According to DFT (r2SCAN), PaFe2 [#194] has a formation energy of -0.02 eV/atom.
At the DFT (r2SCAN) level, Cu2RuO6 [P21/m] shows a formation energy of -0.67 eV/atom.
At the r2SCAN+U level, Li3Fe2O5 [#2] shows a formation energy of -1.89 eV/atom.
According to r2SCAN+U, LiFe2O2(BO3) [#55] has a formation energy of -2.09 eV/atom.
According to DFT (r2SCAN), C38-type manganese aluminum germanide has a formation energy of -0.20 eV/atom.
At the DFT (r2SCAN) level, ScMnFe [Cmcm] shows a formation energy of -0.06 eV/atom.
At the DFT (r2SCAN) level, YZn2 [#74] shows a formation energy of -0.45 eV/atom. Experiment gives it a formation enthalpy of -143.8 kJ/mol (powder, 298 K, zinc vapour pressure by dew point).
At the r2SCAN+rVV10 level, VSbS3 [#62] shows a formation energy of -0.80 eV/atom.
At the DFT (r2SCAN) level, TaNb2O5 [R-3m] shows a formation energy of -2.35 eV/atom.
According to r2SCAN+rVV10, Cu2Hg2O5 [P-1] has a formation energy of -0.52 eV/atom.
According to DFT (r2SCAN), Ga2ZrO5 [#63] has a formation energy of -2.61 eV/atom.
At the r2SCAN+rVV10 level, YCu5S4 [#14] shows a formation energy of -0.74 eV/atom.
At the DFT (r2SCAN) level, Mg3Mn2N4 [#12] shows a formation energy of -0.81 eV/atom.
At the DFT (r2SCAN) level, Y2RuO6 [C2/c] shows a formation energy of -2.60 eV/atom.
At the DFT (r2SCAN) level, Co5Al [#65] shows a formation energy of -0.15 eV/atom.
According to r2SCAN+rVV10, V2MoS6 [P63/mmc] (no spin) has a formation energy of -1.00 eV/atom.